Computed values

With DFT (LDA), we obtain for the (110) surface of TaNbRu2 (P4/mmm) (4.3 Å film) a calculated band gap of 0.00 eV.

With DFT-PBEsol, we obtain for TaMoN₂ (101̄0) (P3̄m1) (t_film = 5.0 Å) (remark: doubtful) a density of states within about 0.2 eV of the Fermi level of 0.349 states/eV per atom.

With B3LYP, we obtain for GdSc₂InO₆ (P3̄m1) a largest spin moment on one atom of 6.793 μB.

Calculations on sphalerite ZnSe (110) (t_film = 10.0 Å) with HSEsol yield an electron affinity of 3.53 eV. Measurements on it find an electron affinity of 4.12 eV ((110) face, photoemission ionisation energy minus band gap).

Calculations on GaAlNP (112̄0) (P3m1) (t_film = 5.2 Å) with DFT (r2SCAN) yield a surface energy of 0.75 J/m2.

With DFT (LDA), we obtain for BaAg₂TiSe₄ (001) (I222) (t_film = 8.4 Å) (remark: doubtful: it includes the strain energy of another functional's geometry) a surface energy of 0.43 J/m2.

Calculations on Ge₇C (P4̄3m) with rSCAN yield a density of states within about 0.4 eV of the Fermi level of 0.078 states/eV per atom and an energy of mixing from C and Ge in the Fd-3m structure of 309.1 meV/atom.

Calculations on D022 TiAl₃ with SevenNet-l3i5 (machine-learned potential) yield an energy of formation of -0.43 eV/atom. When it is measured, the formation enthalpy is -148 kJ/mol, or -0.383 eV per atom (at 298 K, by direct reaction calorimetry).

With revPBE, we obtain for α-Sr₂VO₄ (001) (I4/mmm) (t_film = 12.8 Å) a net moment of 0.13 μB/atom.

With HSE06@PBE, we obtain for a (11-20) film of GaAlSbBi (about 9 Å thick (on the ordered crystal's own axes), with P for the outermost Bi) a calculated band gap of 1.07 eV.

Calculations on a neutral vacant Si site (VSi) (site 3 of 3) in TaSiC₂ (P3m1) (supercell size: 36 atoms) with DFT-PBEsol yield a mean outward shift of the defect site's first shell of neighbours of 0.320 Å and a largest shift of a host atom of 0.373 Å.

Calculations on ZrSnS₄ (P2/m) with PBE+D3(BJ) yield a mean spacing of the layers of 5.703 Å.